DFT results

| Compound | Symmetry | System | Theory | Remark | Result | lab value |
|---|---|---|---|---|---|---|
| BiSBr | P21/m | +1.6% biaxial strain in the (100) plane | LDA | without LO-TO splitting | highest optical phonon frequency at Γ 260 cm^-1 | BiSBr (Pnma): highest zone-centre phonon 287 cm⁻¹ (at room temperature, by Raman spectroscopy, on crystals) |
| β-Ni4Mo | - | - | LDA | - | atomic volume 10.9 Å³/atom | volume 11.66 Å³/atom (diffraction) |
| ZnCdMgO3 | P3m1 | - | WC | - | atomic volume 13.2 Å³/atom | - |
| VAuAl | P63/mmc | - | HSE12 | not the ground state | theoretical electronic band gap 0.00 eV | - |
| MgW2Si2 | P4/mbm | - | r2SCAN | - | ΔEf -0.07 eV/atom | - |
| PtCu3 | Pm-3m | +2.4% biaxial strain in the (001) plane | HSE06 | - | lowest zone-centre optic mode frequency (negative when imaginary) 125.5 cm^-1 | - |
| Rb2AuH5 | I4mm | +1.2% biaxial strain in the (001) plane | PET-MAD-S 1.6+D3(BJ) (machine-learned potential) | without LO-TO splitting | highest optical phonon frequency at Γ 2142 cm^-1 | - |
| Zn3PdNi2 | P4/mmm | in the unit cell of Rh2PdZn3 | HSE06 | - | N(E) within ~0.2 eV of EF 0.359 states/eV per atom | - |
| AgCo3Mo2 | P-6m2 | - | MACE-MPA-0 (machine-learned potential) | without LO-TO splitting | highest optical phonon frequency at Γ 188 cm^-1 | - |
| ReMoS3Se | P3m1 | - | HSE06+D3(BJ) | - | atomic volume 16.8 Å³/atom | - |
| AlInZr4 | P-6m2 | - | r2SCAN | - | room-temperature resistivity 79.9 micro-ohm cm | - |
| PtPdGe4 | P4/mmm | on the lattice of PtPdSn4 | r2SCAN | - | N(E) within ~0.2 eV of EF 0.537 states/eV per atom | - |
| AuTi3N | Pm-3m | (001) biaxial strain, ε = +3% | HISS | doubtful | mean in-plane stress σ∥ (positive = tensile) 4.050 GPa | - |
| In2Ga2S2TeSe | Pm | - | PBEsol0 | - | atomic volume 24.9 Å³/atom | - |
| Cu2MgGeTe4 | I-42m | at 4 GPa | HSE06 | - | atomic volume 26.7 Å³/atom | - |
| Hf5Te | C2/m | - | r2SCAN | - | atomic volume 22.2 Å³/atom | - |